First-principles data

## MgSnP2 in Ima2
GGA-PBE results
energy of formation: -0.02 eV per atom

## Pb3SnRu2O9 in P4/mmm, +2% biaxial strain in the (100) plane
PET-OMat-S (machine-learned potential) results
volume: 13.5 Å³ per atom

## KNbO3 in Pm-3m
GGA-PBEsol results
energy relative to the R3m structure: 4.01 meV/atom

## CuZnO2 in R-3m, at 12 GPa
HSEsol results
net moment: 0.25 μB per atom

## AgSn in P6_3/mmc
r²SCAN results
energy of formation: 0.09 eV per atom

## beta-SrSi2 in I4_1/amd
LAK results
density of states within about 0.2 eV of the Fermi level: 0.269 states/eV per atom

## cubic ScPb2TaO6
MACE-MPA-0 (machine-learned potential) results
volume: 13.9 Å³ per atom

## ZrS2, sheet
GGA-PBE results
electron affinity: 5.27 eV

## Ag3BO3 in R-3c
HSEsol results
computed band gap: 2.18 eV

## TiMoC2 in R-3m, +2.4% uniaxial strain along [0001]
LAK results
density of states within about 0.2 eV of the Fermi level: 0.308 states/eV per atom
mean Fermi velocity: 5.412 10⁵ m/s

## LaTiPb in P6_3/mmc
GGA-PBEsol results
density: 8.932 g/cm³
mean distance to the nearest neighbour: 3.047 Å
lattice constant a: 5.101 Å
lattice constant c: 6.500 Å
mean distance from the Ti site to its 3 nearest neighbours: 2.945 Å

## BeCo2O3 in Imm2, under biaxial strain of -2% in the (001) plane
GGA-PBE results
net moment: 0.00 μB per atom

## CoNi3Si8 in Pm-3m, under biaxial strain of -1% in the (111) plane
GGA-PBE results
remark: doubtful
density of states within about 0.4 eV of the Fermi level: 0.182 states/eV per atom

## ordered In0.5Ga1.5O3 in Cm, +2.4% [001] uniaxial strain
GFN1-xTB (tight binding) results
volume: 12.0 Å³ per atom

## FeCoPtNi in Pmmm
SevenNet-l3i5 (machine-learned potential) results
bulk modulus: 203 GPa

## CrVO4-type VPO4
GGA-PBEsol results
remark: not the ground state
density: 3.796 g/cm³
mean distance to the nearest neighbour: 1.607 Å
lattice constant a: 5.207 Å
lattice constant b: 7.813 Å
lattice constant c: 6.277 Å
mean distance from the V site to its 6 nearest neighbours: 2.019 Å
experimental value: a = 5.232, b = 7.774, c = 6.285 Å (diffraction, on the paper's own axes)

## InGaO3 in I4/mcm, at 12 GPa
GGA-PBE results
volume: 10.5 Å³ per atom
experimental value: InGaO3 (P63/mmc) at ambient pressure: volume 11.42 Å³/atom (diffraction)

## ordered In0.5Sc0.5N in P3m1
LDA results
computed band gap: 1.21 eV

## TiTa2Nb2N5 in C2/m, under biaxial strain of +0.5% in the (001) plane
GGA-PBE results
longest distance from N to its first shell of neighbours: 2.315 Å
strain normal to the (001) plane: -0.369 %

## WMo3S6Se2 in P-6m2
HSE06@PBE results
remark: doubtful: the k-points may have missed a band edge, or a crossing of bands
computed smallest direct gap: 1.547 eV

## K2NaScF6 in P4/mmm, P4/mmm ordered phase, 67% dissimilar pairs
r²SCAN results
remark: doubtful: it includes the strain energy of another functional's geometry
energy relative to the Fm-3m order: 60.00 meV/atom

## Ni2Ag3Cu2Ga in Pmmm, at 9 GPa
GGA-PBEsol results
density of states at the Fermi level: 0.267 states/eV per atom

## CdCr2S4 thiospinel, opposite spins on successive (001) layers
PBEsol+U results
remark: doubtful: it includes the strain energy of another functional's geometry
energy relative to the ferromagnetic start: 54.74 meV per Cr atom

## fluorite-type CoSi2 in Fm-3m
GFN1-xTB (tight binding) results
volume: 13.7 Å³ per atom
experimental value: volume 12.87 Å³/atom (diffraction)